| Crystal | Space group | System | Theory | Remark | Result | experiment |
|---|---|---|---|---|---|---|
| K2O2 | P-62m | - | r2SCAN | - | hydrostatic piezoelectric charge coefficient 0.0 pC/N; maximum shear-mode piezoelectric charge coefficient 11.9 pC/N; maximum thickness-shear mode (TSM) coupling k² 4.0 % | - |
| 2H-lead(II) iodide | P-3m1, trigonal | - | r²SCAN+rVV10 | - | binding energy of the lowest excitonic state corrected for screening by lattice polarisation 0.0546 eV; radius of the lowest-energy exciton including ionic screening 12.7 Å; phonon energy ħω below which 90% of the lattice screening arises 15 meV; relative reduction in the lowest exciton's binding energy due to phonon screening 50 %; ratio E_b/ħω_ph for the direct exciton and the highest-frequency polar phonons 3.59 | - |
| fluorite-type lanthanum dihydride | - | - | r²SCAN+rVV10 | - | free-carrier plasma frequency along the direction where it is highest 4.01 eV; ħω_p,max − ħω_p,min 0.00 eV | - |
| RaSCl6 | R-3m | - | time-dependent LDA | - | main EELS peak energy (TDDFT) 23.3 eV | - |
| orthorhombic Co2SiTa2 | Immm, orthorhombic | - | PBE | - | density 12.15 g cm⁻³; decomposition energy ΔE_d (compound minus competing phases) 99 meV per atom; energy of cohesion 6.62 eV atom⁻¹; DOS at E_F 0.85 per eV per atom | - |
| LuIn6P7S28 | I-4 | - | r²SCAN+rVV10 | - | lowest Γ-point optical vibrational wavenumber 18 cm^-1; top of the phonon spectrum at Γ with the LO–TO correction applied 577 cm^-1; mean polar phonon frequency 70 cm^-1 | - |
| monoclinic sodium nitrate | Cc, monoclinic | - | r2SCAN | - | static dielectric constant 5.2 | NaNO3 (R-3c): static permittivity = 6.85 (powder, 292 K, radio-frequency dielectric measurement) |
| LiBaP | P4/nmm | - | r²SCAN+rVV10 | - | net magnetic moment μ 0.00 μ_B/atom | - |
| cubic RhScTe | F-43m, cubic | - | an optimally tuned hybrid with spin-orbit coupling | - | computed energy gap 0.80 eV | - |
| KLi2PS4 | I-42m | temperature: 300 | Boltzmann equation in PET-MAD, on a structure that the potential relaxed and DFT didn't | - | relative weight of the Wigner coherence term in κ_lat at room temperature (BTE with an ML interatomic potential) 7 %; proportion of heat-carrying phonon scattering due to 4-phonon interactions at room temperature (Peierls-Boltzmann equation, machine-learning force field) 12 %; phonon mean-free-path at a normalised accumulated thermal conductivity of 0.5 at room temperature (Peierls–Boltzmann equation, ML interatomic potential) 19.6 nm | - |
| orthorhombic lithium zinc germanate | Pmn2_1, orthorhombic | - | HSE06 | - | computed minimum direct band gap 5.04 eV | - |
| LiCa4Rh3H12 | Im-3m | - | r2SCAN | - | volume per atom 9.8 Å^3/atom | - |
| Rb2ZrTe2Se | Cmc21 | - | a switching path (energies and Berry phases in r²SCAN+rVV10) | - | intrinsic ferroelectric switching field E_sw 6.8 MV/cm | - |
| tetragonal NaP2Ru2 | I4/mmm, tetragonal | - | PBEsol | - | smallest principal value of the phonon-limited resistivity tensor at room temperature 26.49 micro-ohm cm; electrical resistivity anisotropy ratio (max/min) 1.39; resistivity due to phonon scattering at 77 K, calculated with Ziman's formula 3.94 micro-ohm cm; temperature coefficient of the phonon-limited resistivity at room temperature 0.39 % per K; Drude transport lifetime τ_tr at room temperature 10.7 fs; plasma frequency (PBEsol) 3.96 eV | - |
| orthorhombic Ag3ClI2 | Imm2, orthorhombic | - | r²SCAN+rVV10 with independent particles and HSE06's gap, at 589 nm | - | refractive-index anisotropy Δn at 589 nm (when below the direct energy gap) 0.045; refractive index n at 589 nm (below the direct band gap) 2.21 | - |
| rhombohedral Ba3NaO6Sb | R-3c, rhombohedral | - | HSE06 | - | computed energy gap 4.75 eV | - |
| hexagonal InPb2Rh3 | P-6m2, hexagonal | - | r²SCAN+rVV10 | - | decomposition energy ΔE_d (compound minus competing phases) 34 meV per atom; DOS at E_F 0.48 per eV per atom | - |
| FeOCl-type zirconium nitride bromide | - | - | the Wannier-Mott model (on r²SCAN's masses and permittivity) | - | Wannier-Mott exciton binding energy 0.172 eV; exciton Bohr radius (Wannier-Mott model) 8.1 Å | - |
| tetragonal Hg16Pb7Se5 | P4/mmm, tetragonal | - | r2SCAN | - | density 10.86 g cm⁻³; energy of cohesion 1.63 eV atom⁻¹; DOS at E_F 0.30 per eV per atom | - |
| Na3LuF6 | Cm | - | r²SCAN+rVV10 | - | ΔE_f -3.52 eV atom⁻¹ | - |
| orthorhombic AuIn2Na | Cmcm, orthorhombic | - | r²SCAN, for the best-conducting or the mean polarisation | - | lowest plasmon energy (best-conducting or mean polarization) 10.94 eV | - |
| orthorhombic lead iodide hydroxide | Pnma, orthorhombic | - | r2SCAN | - | maximum zone-center phonon frequency without the nonanalytic correction 3721 cm^-1; position of the strongest Raman peak 51 cm^-1; Raman scattering efficiency of the strongest peak above 50 cm⁻¹ 997.2 10⁻⁹ per cm and steradian; differential Raman cross-section per unit volume summed over all non-LO lines above 50 cm⁻¹ 2994.2 10⁻⁹ per cm and steradian; area of the strongest Raman peak normalized to the total area above 50 cm⁻¹ (LO phonons omitted) 33 % | - |
| cubic InLa6Th | Fm-3m, cubic | - | r²SCAN+rVV10 | - | net magnetic moment μ 0.00 μ_B/atom | - |
| hexagonal Rb2Te2 | P-62m, hexagonal | - | r²SCAN, of the electrons alone | - | optical birefringence 0.635; index of refraction (n) 2.000 | - |
| rhombohedral AgO2Y | R-3m, rhombohedral | - | HSE06 | without LO-TO splitting | highest-frequency Γ mode without LO–TO splitting 608 cm^-1 | - |
| monoclinic Ga2La3Ni4 | C2/m, monoclinic | - | r2SCAN | - | electrical resistivity at 300 K 99.3 micro-ohm cm | - |
| Ca3In | Pm-3m | - | PBEsol | - | net magnetic moment μ 0.00 μ_B/atom | - |
| hexagonal CdMgRb2Sb2 | P-6m2, hexagonal | - | HSE06 | - | computed energy gap 0.90 eV | - |
| monoclinic AlI4 | P2_1, monoclinic | - | rev-vdW-DF2 | - | net magnetic moment μ 0.00 μ_B/atom | - |
| triclinic Se11Ta2Tl4 | P-1, triclinic | - | r²SCAN+rVV10 | - | density 7.11 g cm⁻³; decomposition energy ΔE_d (compound minus competing phases) -18 meV per atom; energy of cohesion 3.84 eV atom⁻¹ | - |
| cubic Cs3S4Ta | I-43m, cubic | - | r²SCAN+rVV10 | - | maximum zone-center phonon frequency without the nonanalytic correction 425 cm^-1; wavenumber of the most intense Raman band in the 120–400 cm⁻¹ region 181 cm^-1; scattering efficiency S of the strongest band at Raman shifts from 120 to 400 cm⁻¹ 428.0 10⁻⁹ per cm and steradian; total Raman dS/dΩ (non-LO modes, 120–400 cm⁻¹) 452.7 10⁻⁹ per cm and steradian; area of the most intense Raman band in the 120–400 cm⁻¹ range as a percentage of the full-spectrum area 68 % | - |
| NiAs-type vanadium phosphide | - | - | r²SCAN+rVV10 | - | hyperbolic bandwidth 0.00 eV; C* value in CIELAB colour space 4; L* colour parameter 75; a* value 2; CIE b* 3; minimum plasma energy over polarizations 2.20 eV | - |